When W-phase YMgZn2 is calculated with DFT-r2SCAN, the volume is 19.6 Å³/atom.
When Ba2HfS4 (I4/mmm) is calculated with DFT-HSE06, the volume is 27.5 Å³/atom.
We ran r2SCAN+rVV10 on rhombohedral antimony triiodide (R-3c, rhombohedral) and found that its volume is 40.0 Å³/atom. In experiments on SbI3 (R-3), the volume is 42.20 Å³/atom (diffraction).
We ran DFT-HSE06 on monoclinic Li3CoF5 (P2_1, monoclinic) and found that its volume is 9.4 Å³/atom.